Computed values

In2AlGaAs2Sb2 [Pm], -1.5% biaxial strain in the (001) plane / r2SCAN+D4 / calculated smallest direct gap 0.193 eV
YGa3Al2N6 [P-4m2] / DFT (r2SCAN) / mean electron effective mass 0.29 m_e
ordered Zr3ZnAl0.5In1.5 [I4mm] / PET-OMAD-S (machine-learned potential) / lowest optical phonon at the zone centre (negative if imaginary) 78.05 cm⁻¹
PbCd4Te2Se3 [Cm] / PET-MAD-S 1.6 (machine-learned potential) / volume 32.6 Å³/atom
Ba2Mg2P2O [P63/mmc] / PET-OMat-S (machine-learned potential) / elastic constant C44 38.47 GPa / Poisson's ratio (Hill average) 0.272 / longitudinal speed of sound in a polycrystal 4.814 km/s / transverse speed of sound in a polycrystal 2.693 km/s / elastic Debye temperature 308.2 K
Hf2MoCN2 [Imm2] / DFT (r2SCAN) / volume 11.4 Å³/atom
Sr3Mg2Cu2As4 [P-3m1] / DFT (PBEsol) / hole mass (harmonic mean over directions) 0.109 m_e / shear modulus (Hill average) 41.61 GPa / Young's modulus (Hill average) 100.8 GPa / elastic constant C11 127.1 GPa / elastic constant C12 36.84 GPa
BaAl2SiSe6 [P1] / PBEsol+D3 / mean electron effective mass 0.42 m_e
Al2BAs3 [P3m1] / hybrid DFT (HSE06) / calculated band gap 1.21 eV
Al3As2N [Cmc21] / optB86b-vdW (remark: doubtful: it includes the strain energy of another functional's geometry) / formation energy -0.73 eV/atom
SnSi5 [I-4m2], pressure: 4.5 GPa / hybrid DFT (HSE06) / calculated band gap 0.83 eV
alpha-vanadia [Pmmn], (001) biaxial strain, ε = -1% / DFT (PBEsol) / volume 12.8 Å³/atom; vs observed: unstrained V2O5 (Pmmn): volume 12.65 Å³/atom (diffraction)